DFT results

[G0W0 from PBEsol] D019 Co3Pt (P63/mmc): τ_e at 2 eV (G₀W₀, PBEsol starting point) = 2.9 fs, electron λ_inel (2 eV, G₀W₀ on PBEsol) = 2.7 nm, electron λ_inel (5 eV, G₀W₀ on PBEsol) = 1.3 nm, τ_h at 2 eV (G₀W₀, PBEsol starting point) = 2.6 fs, PBEsol+G₀W₀ inelastic mean free path (IMFP) of 2 eV holes = 0.5 nm, λ_maj/λ_min for 2 eV electrons (G0W0/PBEsol) = 8.8
[r²SCANh] tetragonal AgMg2GaS4 (I-42m): high-frequency dielectric constant = 4.58, lowest zone-center optical phonon frequency = 62 cm^-1, highest Γ-point phonon frequency including LO–TO splitting = 416 cm^-1
[r²SCAN+U+rVV10] hexagonal chromium(III) bromide (CrBr3) (P63/mcm): volume = 27.8 Å3/atom; vs expt.: CrBr3 (R-3): volume 25.74 Å³/atom (diffraction)
[DFT-HSE06] NaLuMgMoO6 (P21): calculated min. direct gap = 4.08 eV
[DFT-r2SCAN] orthorhombic Na2SrCl4 (Cmc21): density ρ = 2.61 g/cc, cohesive energy = 3.71 eV/atom
[DFT-r2SCAN] hexagonal Mg2Ti3O8(10-13) surface (P63mc): surface energy γ = 1.13 J m-2
[AMSET without the carriers' screening of phonons (r²SCAN's bands fitted to HSE06's, with spin-orbit coupling)] monoclinic Sr3Al2P4 (C2/c): fraction of hole scattering due to polar phonons in the pure crystal at 600 K = 98 %, ratio of the maximum p-type power factor along the best axis to the worst-axis power factor at the same carrier concentration (AMSET, 600 K) = 6.4, maximum p-type power factor along the best axis at 600 K from AMSET = 8.5 μW/(cm K²), σ (p = 10¹⁹ cm⁻³, 600 K, AMSET) = 25 S/cm, hole drift mobility μ computed using AMSET at a carrier density of 10¹⁹ cm⁻³ and 600 K = 15 cm²/(V s)
[an optimally tuned hybrid (PBE-based)] wurtzite zinc(II) selenide (P63mc): SR exact-exchange weight from optimal tuning = 33.3 %, WF spread Ω for the orbital used to tune the hybrid = 3.02 Å²